{"formula": "(100)-oriented BaSeS3 surface", "sg": "P21/m", "case": "16.3 Å film", "xc": "SevenNet-l3i5 (machine-learned potential)", "surface formation energy [J m⁻²]": 0.19}
{"formula": "(101)-oriented intermetallic RbAu4In2 surface", "sg": "I4/mcm", "case": "6.0 Å film", "xc": "PBEsol", "mean nearest-neighbor separation [Å]": 2.817, "vertical distance between the film's topmost and bottommost nuclei [Å]": 5.085, "minimum distance between any two atoms [Å]": 2.697}
{"formula": "ordered HfSe0.5S1.5", "case": "2D form", "xc": "PBE", "ΔH_f [eV atom⁻¹]": -1.52}
{"formula": "iridium nickel silicide (IrNiSi2)", "sg": "Pmm2", "case": "(110) surface, 4.5 Å film", "xc": "PBE", "average DOS within approximately ±0.2 eV of the Fermi level [states/eV per atom]": 0.554}
{"formula": "Al10AgCuNb2Ta2", "sg": "I4/mmm", "case": "V_Nb^× center, 32-atom cell", "xc": "PBE", "average DOS within approximately ±0.4 eV of the Fermi level [states/eV per atom]": 0.417}
{"formula": "Ge-I", "case": "P_Ge center, 1 in 32", "xc": "PBEsol", "ΔE_sub [eV]": 0.57}
{"formula": "strontium lanthanum silicide (Sr3LaSi8)", "sg": "R32", "case": "Ga_Si center (site 1 of 2), 1 in 16", "xc": "r2SCAN+SOC", "remark": "doubtful: it includes the strain energy of another functional's geometry", "ΔE_sub [eV]": -0.40}
{"formula": "HfSSe", "sg": "P3m1", "case": "sheet, 3 layers", "xc": "HSE06", "remark": "doubtful", "valence band maximum below the vacuum level [eV]": 6.16}
{"formula": "Nb2CAl", "sg": "R-3m", "case": "Ga_Al center, 25% Ga", "xc": "r²SCAN", "average DOS within approximately ±0.4 eV of the Fermi level [states/eV per atom]": 0.503}
{"formula": "bcc Fe", "xc": "WC", "net magnetization [μ_B/atom]": 2.07, "experiment": "saturation moment per atom = 2.22 μB (bulk)"}
{"formula": "barium zinc tungsten oxide (Ba2ZnWO6)", "sg": "Fm-3m", "case": "V_Zn^× center, 40-atom cell, from the pure elements", "xc": "PBE", "remark": "doubtful: it includes the strain energy of another functional's geometry", "E_form [eV]": 5.76}
{"formula": "fcc In", "xc": "PBEsol", "V/N [Å3/atom]": 25.3, "experiment": "In (I4/mmm): volume = 25.49 Å³/atom (diffraction)"}
{"formula": "ordered Na0.25Li0.75F", "sg": "Pm-3m", "xc": "PBEsol", "calculated band gap E_g [eV]": 7.46}
{"formula": "(10-10)-oriented intermetallic ZnAl2 surface", "sg": "P-3m1", "case": "12.1 Å film", "xc": "PBEsol", "average DOS within approximately ±0.2 eV of the Fermi level [states/eV per atom]": 0.348}
{"formula": "TaGe2", "sg": "P6222", "xc": "PBEsol", "lattice parameter along the a axis [Å]": 4.944, "unit-cell parameter c [Å]": 6.738, "density [g/cm³]": 11.39, "mean nearest-neighbor separation [Å]": 2.655, "minimum distance between any two atoms [Å]": 2.649, "experiment": "a = 4.95, c = 6.74 Å (hexagonal), density = 11.28 g/cm³ (CrSi2 type, pycnometric)"}
{"formula": "strontium selenide (SrSe)", "sg": "I4/mmm", "case": "V_Se^× center, under +3% of biaxial strain in the (001) plane, 32-atom cell, Sr-rich", "xc": "PBEsol", "E_form [eV]": 0.45}
{"formula": "W2MoGeSi5", "sg": "I4mm", "xc": "PBEsol", "average DOS within approximately ±0.4 eV of the Fermi level [states/eV per atom]": 0.148}
{"formula": "SnTiS3Se", "sg": "Pm", "case": "2D form, 1 layer", "xc": "PBE+D3(BJ)", "mean nearest-neighbor separation [Å]": 2.490, "vertical distance between the top and bottom atoms [Å]": 3.108, "lattice parameter along the a axis [Å]": 3.498, "b lattice parameter [Å]": 6.364}
{"formula": "Zn2PI", "sg": "R3m", "case": "sheet, 1 layer", "xc": "PBE+D3(BJ)", "mean nearest-neighbor separation [Å]": 2.408, "vertical distance between the top and bottom atoms [Å]": 3.809, "lattice parameter along the a axis [Å]": 4.045}
{"formula": "CoFe", "sg": "Pm-3m", "xc": "revPBE", "average DOS within approximately ±0.2 eV of the Fermi level [states/eV per atom]": 0.801, "degree of spin polarisation around E_F [%]": -69.77, "largest local spin magnetic moment μ_spin [μ_B]": 2.593, "experiment": "ordered moment = 2.9 μB (for Fe)"}
{"formula": "cobalt nickel silicide (CoNi3Si8)", "sg": "Cmmm", "case": "Ru_Ni center (site 1 of 2), 1 in 6", "xc": "SevenNet-0 (machine-learned potential)", "ΔE_sub [eV]": -0.17}
{"formula": "thallium bismuth sulfide (TlBiS2)", "sg": "R-3m", "xc": "PET-OMAD-S (machine-learned potential)", "ΔH_f [eV atom⁻¹]": -0.44}
{"formula": "LaAlFe2O6", "sg": "R32", "xc": "MACE-MPA-0 (machine-learned potential)", "frequency of the highest optical mode at Γ in the computed cell [cm^-1]": 614.3}
{"formula": "karrooite (Ti2MgO5)", "sg": "Cmcm", "case": "(001) surface, 10.1 Å film", "xc": "WC", "electron affinity [eV]": 4.16}